Benchmark for YRuB2 (Pnma)

### Superconducting temperature
| source | value | notes |
|---|---|---|
| anisotropic Eliashberg theory in r2SCAN | 23.3 K | calculated |
| isotropic Eliashberg theory in PBEsol | 17.1 K | calculated |
| isotropic Eliashberg theory in r2SCAN | 21.2 K | calculated |
| anisotropic Eliashberg theory in PBEsol | 18.3 K | calculated |
| experiment | 7.8 K | roughly, by magnetic susceptibility, on a polycrystal |
| experiment | 7.7 K | LuRuB2 type |

### Band gap
| source | value | notes |
|---|---|---|
| r2SCAN+rVV10 | 0.00 eV | calculated |
| r2SCAN meta-GGA | 0.00 eV | calculated |
| GGA-PBE | 0.00 eV | calculated |
| experiment | 0 eV | LuRuB2 type, a metal, no gap |